Computed values

crystal, symmetry, case, method, remark, result, lab value
YSc2In3N6, P4mm, P4mm order with 0% unlike pairs, r²SCAN, -, atomic volume 12.6 Å^3/atom, -
monoclinic Zn6S5Te, "Cm, monoclinic", +1% [100] uniaxial strain, PBE, -, maximum distance from Zn to its first-shell neighbors 2.614 Å; average lateral strain -0.280 %, -
InVO2Se2, P-6m2, -, LDA, -, magnetization M 0.07 Bohr magnetons per atom, -
Ni3Cu3InBi, Pm, +1% biaxial strain in the (001) plane, PBEsol, -, maximum distance from In to its first-shell neighbors 2.854 Å; strain perpendicular to the (001) plane -1.016 %, -
tetragonal Pb2GaVO6, "P4/mmm, tetragonal", -, vdW-DF-cx, doubtful: it includes the strain energy of another functional's geometry, E_form -1.86 eV atom⁻¹, -
hexagonal ordered Ta0.5Nb0.5N, "P-6m2, hexagonal", -, PBE, doubtful: it includes the strain energy of another functional's geometry, E_form -1.16 eV atom⁻¹, -
cubic ordered ZnS0.5Se0.5, "F-43m, cubic", -, PBE, -, atomic volume 21.8 Å^3/atom, -
tetragonal Sr2GaVO6, "P4/mmm, tetragonal", -, r²SCAN, doubtful: it includes the strain energy of another functional's geometry, E_form -2.79 eV atom⁻¹, -
orthorhombic KCuZrS3, "Cmcm, orthorhombic", -, B3LYP, -, calculated minimum direct band gap 1.927 eV, "optical gap = 1.4 eV (at an unstated temperature, by diffuse reflectance, on a powder)"
SbBP2, P-3m1, -, PBE+D3(BJ), -, density of states within about 0.2 eV of the Fermi energy 0.279 states/eV per atom, -
InVO3, Pnma, -, PBE, -, magnetization M 0.39 Bohr magnetons per atom, -
monoclinic PtPdNi2Ge4, "Pm, monoclinic", [100]–[010] shear strain: +3%, LDA, -, density of states within about 0.2 eV of the Fermi energy 0.352 states/eV per atom; strain energy Es 4.062 meV per atom; shearing stress (τ) 3.054 GPa, -
orthorhombic ordered MoSi1.5Ge0.5, "Amm2, orthorhombic", -, PET-OMAD-S (machine-learned potential), without LO-TO splitting, highest optical phonon frequency at Γ 388 1/cm, -
tetragonal ordered PbS0.5Se0.5, "P4/mmm, tetragonal", +1% [001] uniaxial strain, BLYP, -, strain energy Es 0.832 meV per atom; uniaxial stress σ (positive in tension) 0.894 GPa, -
tetragonal ordered Sc0.8In0.2N, "I4/mmm, tetragonal", -, PBE, -, atomic volume 11.9 Å^3/atom, -
GeSi9, I-4, "-2.4% biaxial strain in the (001) plane, other dimensions held", Tersoff (force field), -, strain energy Es 16.40 meV per atom; avg. in-plane stress (+ = tension) -5.681 GPa, -
orthorhombic CoNiF4, "Cmmm, orthorhombic", (001)-plane biaxial strain: +3.6%, PBEsol, -, highest spin magnetic moment among all atomic sites 2.613 μ_B, -
tetragonal La2MnAlO6, "P4/mmm, tetragonal", at p = 8 GPa, PBEsol, -, density of states within about 0.2 eV of the Fermi energy 0.238 states/eV per atom; spin polarisation in the vicinity of the Fermi level -54.60 %; highest spin magnetic moment among all atomic sites 2.640 μ_B, -
monoclinic Ta2W3VC6, "Cm, monoclinic", -, r²SCAN, -, density of states within about 0.4 eV of the Fermi energy 0.500 states/eV per atom, -
ScGa2AlO6, R3, "-2.25% biaxial strain in the (0001) plane, other dimensions held", PBEsol, -, lowest Γ-point phonon frequency excluding acoustic modes (imaginary reported as negative) 184.2 1/cm; average high-frequency dielectric constant 4.147; mean long-wavelength refractive index 2.036; optical anisotropy Δn (ne − no) -0.044, -
rhombohedral InBAsSb, "R3m, rhombohedral", at p = 3 GPa, PBE, -, density of states within about 0.2 eV of the Fermi energy 0.329 states/eV per atom; mean Fermi velocity ⟨vF⟩ 9.338 10⁵ m/s, -
cubic MoAg6, "Fm-3m, cubic", -, PBE, -, magnetization M 0.59 Bohr magnetons per atom, -
Y3Fe2Ga9, C2/m, -, PBE, -, "calculated band gap on the k-point mesh, which may exceed the true gap (0 if below 0.1 eV) 0.00 eV", -
Sc2O3, R3m, -, PBEsol, -, electron band mass 0.87 mₑ, -